With DFT-PBEsol, we obtain for Al5P3As2 (space group Imm2) (at 4 GPa) a V/N of 20.5 Å³ per atom.
With mBEEF, we obtain for Mg4CdZnO6 (space group Pm) a V/N of 15.4 Å³ per atom.
Calculations on MgSc3Ir2 (space group P4/mmm) with SCAN yield a V/N of 19.1 Å³ per atom.
With PET-MAD-S 1.6 (machine-learned potential), we obtain for ScV2N (space group Cmmm) a V/N of 13.1 Å³ per atom.
With DFT-PBEsol, we obtain for tetragonal SiS2 (space group I-42d) (+0.8% biaxial strain in the (001) plane) a V/N of 21.8 Å³ per atom. In the lab, unstrained SiS2 (I-42d) shows a volume of 21.34 Å³/atom (diffraction).
With SevenNet-0 (machine-learned potential), we obtain for ordered Ge0.125Si0.875 (space group R3m) a V/N of 20.8 Å³ per atom.
With vdW-DF3-opt2, we obtain for beta-yttrium disilicate (space group C2/m) (-0.75% biaxial strain parallel to (100)) a V/N of 13.0 Å³ per atom. When unstrained Y2Si2O7 (C2/m) is measured, the volume is 12.92 Å³/atom (280 K, diffraction).
With AM05, we obtain for CdHfF6 (space group Fm-3m) a V/N of 18.8 Å³ per atom.
With MS-PBEl, we obtain for NaLiZrF6 (space group P312) a V/N of 14.2 Å³ per atom.
With DFT-PBEsol, we obtain for Cu4TiTe4 (space group I-42m) (-0.75% axial strain in the [110] direction) a V/N of 22.8 Å³ per atom.
Calculations on CsKRb2Mg4Bi4 (space group I4mm) with DFT-PBEsol yield a V/N of 35.3 Å³ per atom.
Calculations on Zr3SeS5 (space group R3) with PET-OMAD-S+D3(BJ) (machine-learned potential) yield a V/N of 20.8 Å³ per atom.